Simulation summary

Within MACE-MPA-0 (machine-learned potential), ordered PbZr0.5Ti0.5O3 (Amm2) (remark: doubtful: it relaxed to a cell whose proportions differ from the given one's by over 8%) is found to have a volume of 14.9 Å³ per atom.
Within PBEsol, SnBaO2(010) (P2_1/c) (slab thickness = 10.9 Å) is found to have an IP of 3.46 eV.
NaAu2 (I41/amd) (under -0.5% of biaxial strain in the (001) plane) was studied in PBE+D4, where its DOS near EF (about ±0.4 eV) equals 0.271 states/eV per atom.
A thin film exposing the (111) face of Zr (~10 Å thick) was studied in PW91, where its DOS near EF (about ±0.2 eV) equals 1.520 states/eV per atom.
M-NbYO4(010) (slab thickness = 5.5 Å) was studied in PBE, where its IP equals 7.13 eV.
Within PET-OMAD-S (machine-learned potential), VHfB4 (Immm) is found to have a bulk modulus of 238 GPa.
Within PBEsol, the (010) surface of RbAgHfTe3 (P21/m) (8.3 Å film) is found to have an average nearest-neighbor distance ⟨dNN⟩ of 2.856 Å, a slab thickness d between the centres of the outermost atoms of 7.539 Å and a closest atom–atom distance of 2.676 Å.
Within PBEsol, Ga substituting for Si in KAlSiO4 (P31c) (1 in 6) is found to have a total spin moment ms of the cell of 1 μ_B and a largest single-site spin moment (m_max) of 0.156 μ_B.
Within PBE, the (001) surface of Nb (Im-3m) (16.5 Å film) is found to have a work function Φ of 3.58 eV. Measurements on the (001) surface of Nb (Im-3m) find a work function of 4.02 eV (bcc, single crystal, (001) face).
Within PW91, a Se atom occupying a Te lattice site in cubic Rb2Te (substituted fraction x = 1/8) (remark: doubtful: it includes the strain energy of another functional's geometry) is found to have a ΔE_sub of -0.23 eV.
Within PBE, Ge substituting for B in CsBe2BO3F2 (R32) (1 in 4) is found to have a computed largest eigenvalue gap in the neighborhood of the Fermi level of 3.392 eV and a computed E_gap (HOMO-LUMO) of 1.001 eV. In the lab, undoped CsBe2BO3F2 (R32) shows an optical gap of 8.23 eV (UV absorption edge).
Within PBE+D3(BJ), an In atom occupying a Si lattice site in ordered ZnSi0.5Ge0.5As2 (I-4) (substituted fraction x = 1/4) (remark: doubtful: it includes the strain energy of another functional's geometry) is found to have a ΔE_sub of 0.58 eV.
Within LAK, olivine-type Mn2SiS4 (Pnma) (remark: not the ground state) is found to have a largest single-site spin moment (m_max) of 4.513 μ_B.
Within LDA, WTiCN(11-20) (P3m1) (slab thickness = 7.2 Å) is found to have a computed energy band gap of 0.00 eV.
Cu2AgCl3(100) (I-4m2) (slab thickness = 5.7 Å) was studied in PBEsol, where its IP equals 5.04 eV.
MoNbS4 (P-6m2) was studied in optB88-vdW, where its DOS near EF (about ±0.4 eV) equals 0.369 states/eV per atom.
The (001) surface of TiO2 (Pnma) (4.5 Å film) was studied in PBE, where its IP equals 6.39 eV. In experiments on TiO2 (P42/mnm), the ionisation energy is 7.36 eV (single crystal, (001) face, photoelectron spectroscopy).
Within PBE, ordered Hf0.5Ti0.5O2 (I4_1md) is found to have a volume of 11.7 Å³ per atom.
Within PBEsol, an Ag atom occupying a Pt lattice site in NiPd2PtSi2 (P-4m2) (substituted fraction x = 1/4) is found to have an a-axis length of 3.984 Å, a c of 5.508 Å, a ⟨dNN⟩ (dopant site, 10-fold coordination) of 2.672 Å and a relative change in volume per atom of 0.870 %.
PdPtSi(110) (F-43m) (slab thickness = 4.1 Å) was studied in PBE, where its computed energy band gap equals 0.00 eV.
OsCaSrH6 (F-43m) was studied in PET-OMAD-S (machine-learned potential), where its ΔEf equals -0.63 eV atom⁻¹.
Within PET-OMat-S (machine-learned potential), MoFeSi2 (P2_1) is found to have a lowest Γ-point phonon frequency excluding acoustic modes (imaginary reported as negative) of 138.9 cm-1.
ordered PbGeTe0.5Se1.5 (Cm) was studied in LDA (remark: doubtful), where its mixing enthalpy with respect to R3m Ge4TeSe3 and R3m Pb4TeSe3 equals 21.81 meV per atom.
CuO(101) (P4_2/mmc) (slab thickness = 5.1 Å) was studied in PW91, where its work function Φ equals 5.70 eV. In experiments on CuO (tenorite, C2/c), the work function is 5.3 eV.
Within PBEsol, a C atom occupying a N lattice site in Ga2NP (R3m) (substituted fraction x = 1/7) is found to have an a-axis length of 3.481 Å, a c of 17.70 Å, a ⟨dNN⟩ (dopant site, 4-fold coordination) of 2.025 Å and a relative change in volume per atom of -0.438 %.
An In atom occupying a Zn lattice site (next to 3 S and 1 Se) in Zn2CdS2Se (P3m1) (substituted fraction x = 1/8) was studied in PBE (remark: doubtful: it includes the strain energy of another functional's geometry), where its ΔE_sub equals 1.06 eV.
Within PBEsol, SnPbTe2(11-20) (R-3m) (slab thickness = 4.5 Å) is found to have an IP of 4.54 eV.
Within HSEsol, Zn3S2Se(11-20) (R3m) (slab thickness = 7.7 Å) is found to have a computed min. direct gap of 3.537 eV.
An In atom occupying a Pd lattice site in ordered PtPdGe0.5Sn0.5 (Pmmm) (12.5% In-doped) was studied in PBEsol, where its DOS near EF (about ±0.4 eV) equals 0.309 states/eV per atom.
CrW2N3 (P1) was studied in HSE06, where its magnetic moment equals 0.47 μ_B/atom.
Within PBEsol, NaLiGa2Te4 (I-4) (remark: doubtful) is found to have a conduction-band effective mass of 0.22 m_e.
A sheet of AgBP2S6 (C2) (3 layers) was studied in PW91, where its computed min. direct gap equals 1.114 eV.